Calculated properties

| crystal | space group | system | functional | remark | result | experiment |
|---|---|---|---|---|---|---|
| Sr2MgWO6 | I4/m | -1% biaxial strain in the (001) plane | HSE06@PBE | - | theoretical band gap 4.85 eV | unstrained Sr2MgWO6 (I4/m): optical gap = 3.6 eV (at room temperature, from the onset of optical absorption) |
| WMoS2Se2 | P-6m2 | -0.75% uniaxial strain along [1-100] | PBE+D3(BJ) | - | hole effective mass mh* harmonically averaged over directions 0.773 mₑ; strain-induced change in total energy 0.686 meV per atom; longitudinal stress in uniaxial tension (+) or compression (−) -1.586 GPa | - |
| K₂AgBr₃ | #164 | - | GGA-PBEsol | - | conduction-band effective mass 0.34 mₑ | - |
| NbW₂Mo | #35 | -2% isotropic strain within the (010) plane | GGA-PBEsol | - | DOS near EF (about ±0.2 eV) 0.421 states/eV per atom; ⟨vF⟩ 7.596 10⁵ m/s; strain-induced change in total energy 20.23 meV per atom; average in-plane normal stress (+ tensile, − compressive) -10.27 GPa | - |
| ordered WS₀.₅Se₁.₅ | - | ultrathin sheet, uniaxially strained in-plane by -0.8%, normal to a shortest lattice vector | HSE06@PBE | doubtful | valence band maximum below the vacuum level 5.54 eV | - |
| YNbSi4 | I4/mmm | - | GGA-PBE | - | DOS near EF (about ±0.2 eV) 0.598 states/eV per atom | - |
| GaTe | - | sheet, on the lattice of GaSe | HSE | - | theoretical band gap 1.54 eV | - |
| Al₃As₂Sb | #156 | - | GGA-PBE | - | V/N 25.8 Å3/atom | - |
| Lu₂TaNbO₈ | #3 | - | vdW-DF2 | - | conduction-band effective mass 4.26 mₑ | - |
| AlPO4 | I-4 | - | MACE-MPA-0 (machine-learned potential) | - | elastic constant C44 17.49 GPa; Hill-averaged Poisson ratio 0.116; longitudinal sound velocity vl (polycrystalline) 5.130 km s⁻¹; transverse wave speed cT in a polycrystalline solid 3.380 km s⁻¹; θD^el 433.8 K | AlPO4 (α-quartz type, P3121): Poisson's ratio = 0.09 (298 K, Hill average from single-crystal constants, ultrasonic pulse), longitudinal speed of sound = 5.29 km/s (298 K, Hill average from single-crystal constants, ultrasonic pulse), transverse speed of sound = 3.55 km/s (298 K, Hill average from single-crystal constants, ultrasonic pulse), Debye temperature = 492.5 K (298 K, from elastic constants, ultrasonic pulse) |
| Si7Ge4Sn3 | Cm | +3.6% biaxial strain in the (010) plane | GGA-PBE | - | V/N 25.7 Å3/atom | - |
| PdMnSb | F-43m | on the lattice of NiMnSb | GGA-PBE | - | mean nearest-neighbor separation 2.559 Å; average Pd-site bond length (8 nearest neighbors) 2.559 Å | - |